DFT results

## GaK₃Te₃ (P2₁/c)
r²SCAN results
volume: 39.2 Å³ per atom

## RuBiTe (P2₁/c)
r2SCAN+rVV10 results
volume: 23.4 Å³ per atom

## PdSnF6 (R-3)
r²SCAN results
volume: 14.1 Å³ per atom

## CdBeGe₂Sb₄ (I4̄)
r²SCAN results
volume: 28.4 Å³ per atom

## Hf₄N (Cmce)
r2SCAN+rVV10 results
volume: 18.3 Å³ per atom

## In₃Cu₃O₈ (P1̄)
r2SCAN+rVV10 results
volume: 12.5 Å³ per atom

## ZnLa₃Si₂ (Pnma)
r2SCAN+rVV10 results
volume: 26.2 Å³ per atom

## La6TbSe8 (Fm-3m)
r2SCAN+rVV10 results
volume: 29.5 Å³ per atom

## Mo₂CuTmO₈ (C2/c)
r²SCAN results
volume: 11.3 Å³ per atom

## HoLi₃P₂ (P3̄m1)
r2SCAN+rVV10 results
volume: 15.8 Å³ per atom

## MgLiAsO₄ (Pnma)
r2SCAN+U results
volume: 10.8 Å³ per atom

## TiMg₄N₄ (P1̄)
r²SCAN results
volume: 11.9 Å³ per atom

## Sr2SbH (P4/nmm)
r2SCAN+rVV10 results
volume: 26.8 Å³ per atom

## Fe₃Bi₂Li₅O₁₀ (P1)
r2SCAN+U results
volume: 11.1 Å³ per atom

## Pd3Te8 (R-3)
r²SCAN results
volume: 25.6 Å³ per atom

## BeZnS₂ (R3m)
HSE06+D3 results
volume: 16.5 Å³ per atom

## ScNb3C4 (Pm-3m)
r²SCAN results
volume: 11.4 Å³ per atom

## Ga₅Mg₂ (I4/mmm)
r²SCAN results
volume: 18.5 Å³ per atom

## Al₃Fe₇ (C2/m)
r²SCAN results
volume: 12.3 Å³ per atom

## OsTi₃B₄ (Pmmm)
r²SCAN results
volume: 10.0 Å³ per atom

## Dy4SnTe3 (R-3m)
r2SCAN+rVV10 results
volume: 29.0 Å³ per atom

## arsenic(III) selenide (As₂Se₃) (C2/m)
r2SCAN+rVV10 results
volume: 24.2 Å³ per atom
experimental value: volume = 23.13 Å³/atom (diffraction)

## ordered InSb₀.₅P₀.₅ (I4̄2d)
HSE06+D3 results
volume: 28.7 Å³ per atom

## ZnLiBO₃ (Cc)
HSE06 results
volume: 9.9 Å³ per atom

## Mo₅Nb₇ (Cmmm)
r²SCAN results
volume: 16.9 Å³ per atom

## Sb2O3 (Pccn)
r2SCANh results
volume: 17.1 Å³ per atom
experimental value: volume = 16.50 Å³/atom (diffraction)

## Sc5WRu6 (Cmmm)
r²SCAN results
volume: 16.0 Å³ per atom

## BeMgSe₂ (I4̄2d)
r²SCAN results
volume: 21.3 Å³ per atom

## Zr₅YO₁₂ (P1)
r²SCAN results
volume: 11.8 Å³ per atom

## BaHfP₂O₈ (C2/m)
r²SCAN results
volume: 14.9 Å³ per atom

## Sc₅Se₄ (I4/m)
r²SCAN results
volume: 23.2 Å³ per atom

## powellite (calcium molybdenum oxide)
PBE0 results
volume: 13.1 Å³ per atom
experimental value: volume = 12.98 Å³/atom (diffraction)